{"formula": "GeSi2O6", "sg": "C2", "xc": "r²SCAN", "density [g/cm³]": 3.22, "energy above competing phases [meV/atom]": 34, "cohesive energy [eV/atom]": 5.92}
{"formula": "HoSbO4", "sg": "P-1", "xc": "r²SCAN", "energy of formation [eV/atom]": -2.64}
{"formula": "Co5Te4O11Cl4", "sg": "P-1", "xc": "r²SCAN+U+rVV10", "bulk modulus [GPa]": 38}
{"formula": "Cu2InAlTe4", "sg": "I-4", "xc": "HSE", "calculated band gap [eV]": 1.55}
{"formula": "Au2Sb3", "sg": "P63/mmc", "case": "(10-12) surface", "xc": "r²SCAN+D4", "surface energy [J/m2]": 0.50}
{"formula": "Fe6Ga5", "sg": "C2/m", "xc": "r²SCAN", "shear modulus [GPa]": 67, "Young's modulus [GPa]": 172}
{"formula": "AgZnInSe3", "sg": "C222_1", "case": "carriers: both", "xc": "HSE", "least vertical distance from the electrons' band to the next, near its edge, in HSE06, up to 5 eV [eV]": 2.14, "hole mass in HSE06, in the lightest direction [mₑ]": 0.52, "hole mass in HSE06, in the heaviest direction [mₑ]": 0.86, "assured density-of-states mass of the holes in HSE06 [mₑ]": 0.61, "complexity factor of the holes in HSE06": 0.9, "assured complexity factor of the holes in HSE06": 0.9}
{"formula": "ordered Mg0.25Cd0.75Se", "sg": "Pmn2_1", "case": "(010) slab", "xc": "r²SCAN+rVV10", "ionization energy [eV]": 6.20}
{"formula": "SnSe5", "sg": "C2/m", "xc": "DD-RSH-CAM with spin-orbit coupling", "calculated excess of the least direct gap over the band gap by DD-RSH-CAM [eV]": 0.53}
{"formula": "HgGaSbTe", "sg": "Pmn2_1", "xc": "r²SCAN", "net moment [μB/atom]": 0.00}
{"formula": "Ca4MgO5", "sg": "I4", "xc": "r²SCAN", "volume [Å³/atom]": 13.0}
{"formula": "dolomite-type BaTi(BO3)2", "sg": "R-3", "expt.": "volume = 11.92 Å³/atom (diffraction)", "xc": "r²SCAN", "volume [Å³/atom]": 12.0}
{"formula": "MgHf5N6", "sg": "C2/m", "case": "dilute Sb solute", "xc": "r²SCAN", "heat of solution of Sb [eV]": 5.47, "heat of solution of Sb at saturation [eV]": 5.47, "change of volume by one atom of Sb [Å³]": 6.7}
{"formula": "Ra3Sc4O9", "sg": "R-3m", "xc": "r²SCAN", "density [g/cm³]": 7.00, "energy above competing phases [meV/atom]": -22, "cohesive energy [eV/atom]": 6.32}
{"formula": "Ca3Pd6Bi5", "sg": "Immm", "case": "neutral missing Bi atom", "xc": "r²SCAN", "change of the net moment by a vacancy [μB]": 0.00}
{"formula": "BaIrGa3", "sg": "Imma", "xc": "r²SCAN", "density [g/cm³]": 8.06, "energy above competing phases [meV/atom]": 0, "cohesive energy [eV/atom]": 4.12, "states at Fermi level [per eV per atom]": 0.27}